{"formula": "LuBi2O4Br", "sg": "P4/mmm", "xc": "GGA-PBE", "mean atomic volume [Å^3/atom]": 18, "expt.": "volume = 16.82 Å³/atom (diffraction)"}
{"formula": "LiNdS2", "sg": "R-3m", "xc": "r²SCAN", "mean atomic volume [Å^3/atom]": 22}
{"formula": "double perovskite La2CuRhO6", "xc": "r²SCAN", "mean atomic volume [Å^3/atom]": 12}
{"formula": "AgCdPS4", "sg": "I-4", "xc": "r²SCAN", "mean atomic volume [Å^3/atom]": 22}
{"formula": "LaPtGe", "sg": "I4_1md", "xc": "r²SCAN", "mean atomic volume [Å^3/atom]": 23}
{"formula": "Nb6Co7As7", "sg": "R3", "xc": "r²SCAN", "mean atomic volume [Å^3/atom]": 16}
{"formula": "Hg3Ga4Se9", "sg": "C2", "xc": "r2SCAN+rVV10", "mean atomic volume [Å^3/atom]": 26}
{"formula": "Ba2LaBiO6", "sg": "I4/m", "xc": "HSE", "mean atomic volume [Å^3/atom]": 17}
{"formula": "Ca4MgCdP4", "sg": "Cm", "xc": "HSE", "mean atomic volume [Å^3/atom]": 24}
{"formula": "bcc Se", "sg": "Im-3m", "xc": "GGA-PBE", "mean atomic volume [Å^3/atom]": 20, "expt.": "Se (P21/c): volume = 29.81 Å³/atom (299 K, diffraction)"}
{"formula": "LaPtSb", "sg": "P4/nmm", "xc": "GGA-PBE", "mean atomic volume [Å^3/atom]": 26}
{"formula": "LiCoMoCl6", "sg": "P321", "xc": "r2SCAN+U+rVV10", "mean atomic volume [Å^3/atom]": 21}
{"formula": "ordered W0.5Mo0.5Se2", "sg": "Pmma", "xc": "r2SCAN+rVV10", "mean atomic volume [Å^3/atom]": 21}
{"formula": "K2TiO3", "sg": "Cmcm", "xc": "GGA-PBE", "mean atomic volume [Å^3/atom]": 16}
{"formula": "scheelite erbium orthovanadate", "xc": "r²SCAN", "mean atomic volume [Å^3/atom]": 11, "expt.": "ErVO4 (I41/amd): volume = 13.17 Å³/atom (diffraction)"}
{"formula": "PbSbO2I", "sg": "P4/mmm", "xc": "r²SCAN", "mean atomic volume [Å^3/atom]": 22}
{"formula": "ZnScF5", "sg": "I4_1md", "xc": "GGA-PBE", "mean atomic volume [Å^3/atom]": 16}
{"formula": "LuBiO2Cl2", "sg": "P4mm", "xc": "r2SCAN+rVV10", "mean atomic volume [Å^3/atom]": 17}
{"formula": "Fe4As3P2S3", "sg": "P1", "xc": "r²SCAN", "mean atomic volume [Å^3/atom]": 14}
{"formula": "CsCuSCl5", "sg": "C2/c", "xc": "r2SCAN+rVV10", "mean atomic volume [Å^3/atom]": 27}
{"formula": "Sr7Fe2O10", "sg": "R-3m", "xc": "r2SCAN+U", "mean atomic volume [Å^3/atom]": 16}
{"formula": "Na2PbP4O12", "sg": "I4/mcm", "xc": "r²SCAN", "mean atomic volume [Å^3/atom]": 13}
{"formula": "ordered Cs0.5K0.5VCl3", "sg": "P6_3/mmc", "xc": "r2SCAN+rVV10", "mean atomic volume [Å^3/atom]": 25}
{"formula": "Cd3Co3Fe2O12", "sg": "Ia-3d", "xc": "r2SCAN+U", "mean atomic volume [Å^3/atom]": 12}